Computed values

When ZnAl2O4 (Fd-3m) is measured, the density is 4.6083 g/cm³ (gahnite, X-ray density).
Q: What does r2SCAN give for zinc aluminate spinel?
A: The crystal density is 4.62 g/cc, the ΔE vs. competing phases is -66 meV per atom and the cohesive energy per atom is 5.76 eV/atom.

Task: estimate the r2SCAN+rVV10 result for BiPbBa3Cs in Pmc21, orthorhombic.
Answer: magnetic moment per atom 0.00 μB per atom

Q: What does HSE06 give for LaTlTe4 in P4/nbm, tetragonal?
A: The calculated band gap is 0.81 eV.

Q: What does r2SCAN+rVV10 give for Ag3TlTe2 in P-1, triclinic?
A: The formation enthalpy is -0.16 eV/atom.

Task: estimate the r2SCAN result for Cr3Ir in P63/mmc (no spin).
Answer: crystal density 11.83 g/cc, cohesive energy per atom 4.09 eV/atom and DOS at the Fermi level 1.64 per eV per atom

Task: estimate the PBE result for AuHf in P4/nmm, tetragonal.
Answer: formation enthalpy -0.55 eV/atom

Task: estimate the PBE result for Pt3Gd4Sb2 in Amm2, orthorhombic.
Answer: cell volume per atom 24.5 Å³ per atom

As measured, CdSrGeSe4 (Ama2) has a band gap of 1.9 eV (orthorhombic).
Task: estimate the r2SCAN result for CdSrGeSe4 in Ama2, orthorhombic.
Answer: calculated band gap 1.88 eV

Task: estimate the r2SCAN with spin-orbit coupling in second variation result for RhFe5N4 in P-4m2, tetragonal.
Answer: orbital magnetic moment of the most magnetic atom (r2SCAN) 0.020 μ_B

Q: What does r2SCAN give for Bi2TlBa5 in I4/mcm, tetragonal?
A: The cell volume per atom is 44.0 Å³ per atom.

Q: What does r2SCAN+rVV10 give for WICl in P-1, triclinic?
A: The formation enthalpy is -0.56 eV/atom.

As measured, BiSBr (Pnma) has a volume of 26.00 Å³/atom (diffraction).
Q: What does r2SCAN give for bismuth sulfobromide in Pnma, orthorhombic?
A: The cell volume per atom is 28.8 Å³ per atom.